Calculated properties

| Compound | Space group | System | measured | Functional | Result |
|---|---|---|---|---|---|
| zabuyelite (lithium carbonate) | - | - | optical gap = 7.5 eV (roughly, between 7.1 and 7.6 eV by the onset's assumed shape, at 295 K, by reflection electron energy loss spectroscopy) | HSE | calculated band gap 7.20 eV |
| CuInTeS | I2₁2₁2₁, #24 | - | - | HSE | volume 25.8 Å³/atom |
| CaNiIn₂(010) slab | Cmcm, #63 | spin polarization neglected | - | r²SCAN | work function 2.76 eV |
| Sr3(SeO3)2Cl2 | C2 | - | - | HSE | calculated band gap 5.69 eV |
| BeCdGe2As4 | I-4 | - | - | a fit to the RPA's screening (on r²SCAN's bands) | inverse range of the screening 1.21 Å⁻¹ |
| Ba2HOI | P3m1 | - | - | diffusion Monte Carlo on cohesion (with LDA's fixed nodes, against r²SCAN+rVV10) | correction by diffusion Monte Carlo to the cohesive energy -0.17 eV per atom |
| Hg₂Cd₂ZnTe₅ | I-4m2, #119 | - | - | r²SCAN | electronic permittivity by r2SCAN 9.97 |
| Tl7Bi | I4/mmm | - | - | r²SCAN | net moment 0.00 μB/atom |
| BeGeN2 | Pna21 | - | - | r²SCAN+rVV10 | density 4.95 g/cm³; energy above competing phases -177 meV/atom; cohesive energy 5.19 eV/atom |
| CaPdBi2 | P4/nmm | - | - | HSE06 with spin-orbit coupling | narrowing of HSE06's band gap by spin-orbit coupling 0.00 eV |
| NaFeTi₃O₈ | Cm, #8 | - | - | HSE | calculated band gap 3.94 eV |
| Sr₁₀MnRu₄O₂₀ | I4/m, #87 | - | - | r²SCAN | shear modulus 68 GPa; Young's modulus 175 GPa |